Computed values

When ordered PdGe0.5Si0.5 [P2_1] is calculated with PET-OMat-S (machine-learned potential) (remark: without LO-TO splitting), the highest Γ-point phonon frequency is 324 cm^-1.
We ran DFT (PBE) on spinel CdCr2Se4 [Fd-3m] and found that its maximum spin magnetic moment on a single atom is 2.997 μ_B.
When Cd2Mg2S3Te [Pmmm] (4 GPa) is calculated with DFT (PBEsol), the volume is 20 Å^3/atom.
When Mg3Ru2 [P4_132] ((001) biaxial strain, ε = +1%) is calculated with PET-OMAD-S (machine-learned potential), the elastic strain energy is 1.532 meV atom⁻¹ and the average in-plane normal stress (+ tensile, − compressive) is 1.572 GPa.
When HgAl2CSi [P3m1] (3 GPa) is calculated with DFT (PBE), the volume is 17 Å^3/atom.
We ran PBE+U on EuZrGeO5 [P-1] and found that its formation enthalpy is -3.2 eV per atom.
We ran DFT (PBEsol) on Cd2SnGeO6 [R3] (remark: doubtful: it includes the strain energy of another functional's geometry) and found that its formation enthalpy is -1.5 eV per atom.
When Gd2Fe5B2C2 [C2/m] is calculated with PBE+U, the magnetization M is 0.6 μB per atom.
We ran hybrid DFT (HSE06) on TiSnS4 [P-3m1] and found that its computed band gap Eg is 1.1 eV.
We ran DFT (PBEsol) on BeLa3PS4 [P-43m] and found that its volume is 25 Å^3/atom.
When Zr2N2O [I4/mmm] is calculated with DFT (LDA), the computed band gap Eg is 1.5 eV.
We ran WC on WMoN2 [P-3m1] and found that its mean density of states in a window of roughly ±0.2 eV centred on EF is 0.448 states/eV per atom and its mean Fermi speed is 7.222 10⁵ m/s.
We ran DFT (r2SCAN) on ScPdC2 [P4/nmm] (keeping the ScAgC2 lattice) and found that its mean density of states in a window of roughly ±0.2 eV centred on EF is 0.395 states/eV per atom.
We ran DFT (LDA) on α-GeTe ((0001) plane strained biaxially by -2.4%, remaining dimensions unchanged) and found that its elastic strain energy is 13.18 meV atom⁻¹ and its average in-plane normal stress (+ tensile, − compressive) is -3.563 GPa.
When CdMnSe2 [R3m] is calculated with PET-OMat-S (machine-learned potential) (remark: not the ground state), the lowest Γ-point phonon frequency excluding acoustic modes (imaginary reported as negative) is 36.59 cm^-1.
When Ti4MoC5 [R-3m] is calculated with rev-vdW-DF2, the mean density of states in a window of roughly ±0.2 eV centred on EF is 0.258 states/eV per atom.
We ran DFT (PBEsol) on WAl3 [I4/mmm] and found that its mean density of states in a window of roughly ±0.2 eV centred on EF is 0.668 states/eV per atom and its mean Fermi speed is 3.781 10⁵ m/s.
We ran DFT (r2SCAN) on wurtzite AlN and found that its G_Hill is 132.8 GPa, its E_VRH is 329.3 GPa, its elastic constant C11 is 408.6 GPa, its elastic constant C12 is 138.3 GPa and its elastic constant C13 is 105.0 GPa. Experimentally, AlN (P63mc) has a shear modulus of 131 GPa, a Young's modulus of 308 GPa (ceramic, 298 K, dense), a C11 of 419 GPa (wurtzite, ultrasonics), a C12 of 140 GPa (hexagonal, single crystal, extracted by fitting measured SAW data, surface acoustic wave velocities) and a C13 of 99 GPa (wurtzite, 298 K).
We ran rSCAN on ordered Mg0.6Zn0.4Se [Immm] (remark: doubtful: it includes the strain energy of another functional's geometry) and found that its formation enthalpy is -1.1 eV per atom.
When rocksalt ZrS is calculated with MACE-MPA-0 (machine-learned potential), the bulk modulus B is 137 GPa.
When ordered W0.75Mo0.25Te2 [Pm] (1 GPa) is calculated with PBE+D3(BJ), the mean density of states in a window of roughly ±0.4 eV centred on EF is 0.312 states/eV per atom.
We ran DFT (PBEsol) on Mn3Co6In2Sb [P-3m1] (remark: doubtful) and found that its mean density of states in a window of roughly ±0.4 eV centred on EF is 0.590 states/eV per atom.
We ran hybrid DFT (HSE06) on Sc2InN3 [Immm] (-3.6% uniaxial strain along [100]) and found that its computed band gap Eg is 2.1 eV.
We ran DFT (PBEsol) on Li2SO4 [Cmcm] and found that its lowest Γ-point phonon frequency excluding acoustic modes (imaginary reported as negative) is 113.4 cm^-1, its orientationally averaged electronic relative permittivity εr,∞ is 2.611 and its polarization-averaged long-wavelength refractive index is 1.616. When Li2SO4 (phase not stated) is measured, the refractive index is 1.465 (single value listed).
When CsCl-type LiAg [Pm-3m] is calculated with TPSS, the mean density of states in a window of roughly ±0.2 eV centred on EF is 0.297 states/eV per atom and the mean Fermi speed is 10.13 10⁵ m/s.
When Ba2ZrSnO6 [P4/mmm] is calculated with DFT (PBEsol), the electron effective mass is 0.40 m_0.
When wurtzite InN [P63mc] is calculated with DFT (LDA), the volume is 15 Å^3/atom. In experiments on InN (P63mc), the volume is 15.39 Å³/atom (diffraction).
When Sn2CGe [P6_3mc] ((0001) biaxial strain, ε = +2%) is calculated with MACE-MPA-0 (machine-learned potential), the elastic strain energy is 5.091 meV atom⁻¹ and the average in-plane normal stress (+ tensile, − compressive) is 1.839 GPa.
When PbZnSeTe [P3m1] is calculated with DFT (PBEsol), the reciprocal of the direction-averaged inverse hole effective mass is 0.457 m_0.
When Ag2PbGeS4 [Fmm2] is calculated with HSE06@PBE, the computed band gap Eg is 1.7 eV. In the lab, Ag2PbGeS4 (orthorhombic, Ama2) shows a band gap of 1.68 eV.
When ZrV4N5 [Immm] (+1.2% uniaxial strain along [100]) is calculated with DFT (PBEsol), the mean density of states in a window of roughly ±0.2 eV centred on EF is 0.711 states/eV per atom and the uniaxial stress (tension positive) is 4.633 GPa.
We ran AM05 on CaMn2P2 [P-3m1] (spin polarization neglected) (remark: doubtful: it includes the strain energy of another functional's geometry) and found that its ΔE vs. FM start is 77.54 meV per Mn atom.